Ba6Al4(B6O13)(B6O14)(BO3)2 (space group P-1) (on the r2SCAN structure) was studied in an optimally tuned hybrid with spin-orbit coupling, where its calculated Eg^dir equals 8.09 eV. pyrite-type MnTe₂ (space group #205) was studied in LDA, where its formation energy from the elements equals -0.1 eV atom⁻¹. Experiment gives MnTe2 (Pa-3) a formation enthalpy of -30 kcal/mol, or -0.434 eV/atom (298 K). TaYbBa₂O₆ (space group #225) was studied in PBE0, where its V/N equals 15 A^3/atom. In experiments on it, the volume is 14.77 Å³/atom (diffraction). Within revPBE, Bi2Mo2O9 (space group P21/c) (remark: without LO-TO splitting) is found to have a highest-frequency Γ mode without LO–TO splitting of 913 cm⁻¹.